1. La3O4 (P-3m1), (0001) surface: DFT-r2SCAN surface energy 0.80 J/m²
2. FeAs2 (Pnnm, orthorhombic): r2SCAN+rVV10 net magnetization 0.00 μ_B/atom
3. Hf8O15F2 (C2/c, monoclinic): DFT-r2SCAN E_f -3.79 eV atom⁻¹
4. Ti5N6 (P3): DFT-r2SCAN D_calc 4.80 g/cm³, decomposition energy (negative if stable) 46 meV/atom, cohesive energy of the solid 6.50 eV atom⁻¹, Fermi-level density of states 0.25 per eV per atom
5. ZnBe3O4 (P-43m, cubic): DFT-r2SCAN D_calc 4.04 g/cm³, decomposition energy (negative if stable) 122 meV/atom, cohesive energy of the solid 5.53 eV atom⁻¹
6. Cu11Mg2BeInSn5Te20 (P1): r2SCAN+rVV10 incompressibility 53 GPa
7. (10-11)-oriented Ta36AuSi17C18 surface (P-6m2, hexagonal): DFT-r2SCAN surface energy 2.37 J/m²
8. ZrTc4Ge2 (C2/m, monoclinic): DFT-r2SCAN V/N 15.9 Å³ per atom
9. AgPo (P6_3/mmc, hexagonal): DFT-r2SCAN incompressibility 62 GPa
10. (110)-oriented Zr4BN surface (Imma, orthorhombic): DFT-r2SCAN surface energy 1.72 J/m²
11. Hg2SiO4 (Fddd, orthorhombic): DFT-HSE06 calculated band gap 2.99 eV
12. ordered Sn0.5Si0.5S2 (I-4, tetragonal): DFT-r2SCAN V/N 25.5 Å³ per atom
13. (0001)-oriented Ta3Al2C2 surface (R-3m, rhombohedral): DFT-r2SCAN (remark: on (0001), with the saddle 0.56 eV below the gas) H2O dissociation barrier starting from the gas-phase molecule at the r2SCAN level 0.00 eV
14. La2PtC (Cmcm, orthorhombic): DFT-r2SCAN E_f -0.61 eV atom⁻¹
15. (12-30)-oriented hexagonal LaBr3 surface: r2SCAN+rVV10 surface energy 0.25 J/m²
16. Co2Ge3Te (P2_1/c, monoclinic): DFT-r2SCAN maximum on-site magnetic moment 0.88 μ_B, saturation magnetisation μ_0M_s 0.11 T, magnitude of the spin polarisation P at the Fermi energy 46 %, E(lowest non-FM order) − E(FM) 7 meV per magnetic atom
17. Al2Ge2TeO10 (P42/mnm): r2SCAN+rVV10 incompressibility 245 GPa
18. Hf5ZrN3 (C2/m, monoclinic): DFT-r2SCAN V/N 15.5 Å³ per atom
19. (0001)-oriented NaCaBiWO6 surface (R3, rhombohedral): DFT-r2SCAN (remark: may be polar) surface energy 1.04 J/m²
20. C3H3O3N3 (C2/c, monoclinic): DFT-r2SCAN high-frequency dielectric constant ε_∞ (r2SCAN) 2.67
21. Ba4Ti2O7(O2) (Pmma, orthorhombic): DFT-HSE06 calculated band gap 3.53 eV
22. K2CuCrF6 (Fm-3m, cubic): a learned potential, on slabs that it relaxed and DFT didn't weighted surface energy ⟨γ⟩ from the Wulff construction (slabs optimised with an ML potential, not with DFT) 0.41 J/m², area fraction of the dominant facet family in the Wulff shape (MLIP-relaxed slabs, no DFT relaxation) 78 %, flatness of the Wulff polyhedron based on surface slabs relaxed only with a machine-learned force field 1, equilibrium crystal shape (ECS) elongation from MLFF-relaxed slabs without DFT relaxation 1, Wulff particle sphericity Ψ (surface slabs relaxed by a machine-learning force field, not DFT) 0.91
23. (01-12)-oriented delafossite CuGaO2 surface (R-3m, rhombohedral): DFT-r2SCAN surface energy 0.86 J/m²
24. MoSeS (Pnnm): DFT-r2SCAN calculated band gap 1.18 eV [expt.: MoSeS (P3m1): optical gap = 1.68 eV (film, 1 layer, photoluminescence)]